DFT results

Calculations on TaNb11Si11B [Amm2] with DFT-PBEsol yield a formation energy of -0.63 eV/atom.
With DFT-PBEsol, we obtain for a (01-15)-oriented surface of SnGaNi [R-3m] (no spin) a work function of 4.41 eV.
With DFT-r2SCAN, we obtain for Mo13N18 [P-62m] a density of 7.93 g/cm³, a cohesive energy of 5.67 eV/atom and a states at Fermi level of 0.07 per eV per atom.
With DFT-r2SCAN, we obtain for NaNi30Zn20InGe4 [C2/m] a shear modulus of 57 GPa and a Young's modulus of 154 GPa.
Calculations on Al3CoO6 [Pc] with DFT-r2SCAN yield a net magnetic moment of 0.00 μB/atom.
Calculations on the (11-20) surface of BaMgGeO4 [P63] with DFT-r2SCAN (remark: perhaps lowered by a distortion) yield a surface energy of 1.09 J/m2.
With r²SCAN+rVV10, we obtain for Mg5In4Ga2O8(PO4)4 [C2/m] a formation energy of -2.49 eV/atom.
With r²SCANh, we obtain for Al7GaLa7PbO24 [P1] a calculated band gap of 1.74 eV.
With a Pourbaix diagram (r²SCAN, with tabulated energies of ions and oxides), we obtain for TiMgTeO6 [P312] (pH: 7) a driving force to decompose in water at pH 7 and 1.23 V of 0.05 eV per atom, a share of its atoms other than O and H that dissolve or leave as gas at pH 7 and 1.23 V of 67 % and a volume of the solids with oxygen that it turns into at pH 7 and 1.23 V, over its own of 0.3.
Experimentally, CaGa2O4 (P21/c) has a volume of 13.29 Å³/atom (diffraction). With DFT-r2SCAN, we obtain for calcium-ferrite-type CaGa2O4 a volume of 10.3 Å³/atom.
Calculations on Ga2NiY [Cmcm] with DFT-r2SCAN yield a net magnetic moment of 0.00 μB/atom.
With HSE06+D3, we obtain for tin disulfide (SnS2) [R-3m] a net magnetic moment of 0.00 μB/atom.
Calculations on inverse Heusler CoFe2Si with DFT-r2SCAN yield a volume of 10.8 Å³/atom.
Calculations on CaBaSiO4 [Pnma] with an estimate of Ce³⁺'s light (PBEsol ΔSCF and a learned potential's force constants) yield an estimated Stokes shift of Ce³⁺ of 0.31 eV and an estimated width of each of Ce³⁺'s two emission bands at 300 K of 235 meV.
Calculations on Ga2AlS4 [P63/mmc] with DFT-HSE06 yield a calculated band gap of 2.23 eV.
Calculations on AlBeMgCuS4 [Pc] with DD-RSH-CAM with spin-orbit coupling yield a calculated band gap of 5.03 eV.
Calculations on orthorhombic calcium stannate with r²SCAN+rVV10 yield a formation energy of -2.58 eV/atom.
Calculations on SnMgNa2S4 [P2/m] with DFT-HSE06 yield a calculated band gap of 1.63 eV.
Calculations on Cu9O10 [P-1] with r²SCAN+U+rVV10 yield a volume of 10.1 Å³/atom.
Calculations on CuAlO2 [Pna21] with DFT-r2SCAN yield a shear modulus of 44 GPa and a Young's modulus of 117 GPa.
With DFT-r2SCAN, we obtain for Al4Zr16C13S7 [P3m1] a density of 5.46 g/cm³, an energy above competing phases of 72 meV/atom, a cohesive energy of 6.79 eV/atom and a states at Fermi level of 0.14 per eV per atom.
Calculations on PbCa3S4 [P2_1/m] with DFT-r2SCAN yield a formation energy of -2.00 eV/atom.
Calculations on a (100)-oriented surface of Zr2N [Fd-3m] with DFT-r2SCAN yield a work function of 3.37 eV.
Calculations on Ca2Sn [Pnma] with r²SCAN+rVV10 yield a volume of 31.3 Å³/atom.
Calculations on a neutral O vacancy defect in strontium boroarsenate (SrBAsO5) [P3_1] with DFT-r2SCAN yield a change of the net moment by a vacancy of 0.00 μB.
With DFT-r2SCAN, we obtain for ZnPbK2O4 [Pc] a density of 5.06 g/cm³, an energy above competing phases of 47 meV/atom and a cohesive energy of 3.58 eV/atom.
Calculations on a (110)-oriented surface of Cu2Os5Hf6Li2Sb6 [C2] with DFT-r2SCAN (remark: may be polar) yield a surface energy of 1.65 J/m2.
Calculations on AuBeF7 [P3] with DFT-HSE06 yield a calculated band gap of 3.11 eV.
Calculations on a (112)-oriented surface of AlMnZr [Imma] with DFT-r2SCAN yield a surface energy of 1.92 J/m2.
Calculations on hafnium silicon telluride (HfSiTe) [I4/mmm] with r²SCAN+D4 yield a barrier to sliding of 5.18 meV/Å² and a barrier to sliding, at the harder gap if there are two of 5.18 meV/Å².
Calculations on AlKGeO4 [P2_1] with DFT-r2SCAN yield a net magnetic moment of 0.00 μB/atom.
Calculations on a (10-1)-oriented surface of tau1-Al3Fe3Si2 with RPBE yield an adsorption energy of N by RPBE of -0.90 eV.